Computed values

| Crystal | Space group | System | Functional | Remark | Result | experiment |
|---|---|---|---|---|---|---|
| Sn5Se6 | R-3m | +1% biaxial strain in the (0001) plane | LDA | - | computed band gap 0.00 eV | - |
| CO2 | P42/mnm | at 2 GPa | LDA | doubtful | hole mass (harmonic mean over directions) 2.391 m_e | - |
| LaMnGe | No. 129 | -1% uniaxial strain along [001] | r2SCAN+SOC | - | density of states within about 0.2 eV of the Fermi level 0.882 states/eV per atom; largest spin moment on one atom 3.513 μB; largest orbital moment on one atom, in size 0.003 μB | unstrained LaMnGe (P4/nmm): ordered moment = 2.41 μB (for Mn, 280 K, neutron powder diffraction) |
| Fr2KInCl6 | Fm-3m | - | PET-MAD-S 1.6 (machine-learned potential) | - | lowest optical phonon at the zone centre (negative if imaginary) 15.60 cm⁻¹ | - |
| KNa4Br5 | No. 71 | - | mBEEF | - | volume 28.3 Å³/atom | - |
| Nb2O5 | P-1 | - | QSGW | - | computed band gap 5.26 eV | Nb2O5 (phase not stated): band gap = 3.4 eV (n-type) |
| Sr6AlInO2 | No. 225 | +0.75% biaxial strain in the (001) plane | r²SCAN | - | volume 28.1 Å³/atom | - |
| InBi4Se7 | No. 164 | +1% biaxial strain in the (0001) plane | r2SCAN+rVV10 | - | volume 28.6 Å³/atom | - |
| V4CoSe8 | No. 12 | - | r²SCAN | - | volume 19.4 Å³/atom | - |
| Zn4AlGaO7 | No. 194 | +1.5% biaxial strain in the (0001) plane | CHGNet 0.3.0+D3(BJ) (machine-learned potential) | - | energy relative to the unstrained cell 4.294 meV/atom; mean in-plane stress, positive in tension 3.795 GPa | - |
| Ba2CuInO3S | No. 129 | +4.5% shear strain between [110] and [001] | optB88-vdW | doubtful: the cells may differ in a second way, such as a distortion that only some of them made, so their differences needn't come from the stated change | energy relative to the unstrained cell 4.814 meV/atom | - |
| VAu2 | No. 63 | - | PET-OMat-S (machine-learned potential) | - | volume 16.7 Å³/atom | volume = 15.93 Å³/atom (diffraction) |
| ZrSnPt3Se10 | No. 156 | +1.6% biaxial strain in the (0001) plane | LDA | - | density of states within about 0.4 eV of the Fermi level 0.231 states/eV per atom | - |
| Pd8Mn | No. 139 | no spin | GGA-PBEsol | - | lattice constant a 8.164 Å; lattice constant c 3.813 Å; density 11.84 g/cm³; mean distance to the nearest neighbour 2.663 Å | - |
| PbBiSe2F | No. 129 | - | MS2 | - | hole mass (harmonic mean over directions) 0.168 m_e; median energy of the optical transitions 2.132 eV | - |
| Sn4Se3Te | - | nanosheet, +1.5% biaxial strain in its plane | GLLB-SC | - | mean electron mass 0.19 m_e | - |
| Zn3SSe2 | No. 156 | - | GGA-PBEsol | - | energy of formation -0.70 eV/atom | - |
| Sc3InN4 | C2/c | +3% biaxial strain in the (001) plane, other dimensions held | r²SCAN | - | mean electron mass 0.45 m_e | - |
| Ni2CuSn | No. 38 | on the lattice of Ni2AgSn | SOGGA | - | reflectance at 589 nm 48.67 %; refractive index at 589 nm 2.707; extinction coefficient at 589 nm 2.712; refractive index at 193 nm 1.266; extinction coefficient at 193 nm 2.253 | - |
| Cs3FeO4 | No. 139 | - | SCAN+rVV10 | - | energy of formation -1.48 eV/atom | - |
| CdCr2VO6 | R3 | - | GGA-PBEsol | - | density 5.891 g/cm³; mean distance to the nearest neighbour 1.950 Å; lattice constant a 5.096 Å; lattice constant c 13.66 Å; mean distance from the V site to its 6 nearest neighbours 1.949 Å | - |
| Mn2InN | No. 194 | - | v2-sregTM | not the ground state | density of states within about 0.2 eV of the Fermi level 0.665 states/eV per atom; spin polarisation near the Fermi level -47.86 %; largest spin moment on one atom 1.987 μB | - |
| Ta2Sn2S7Se | No. 156 | - | rVV10 | - | elastic constant C33 42.26 GPa; elastic constant C44 11.24 GPa; Poisson's ratio (Hill average) 0.256 | - |
| MnCr2B4 | No. 71 | - | r²SCAN | - | net moment 0.50 μB/atom | - |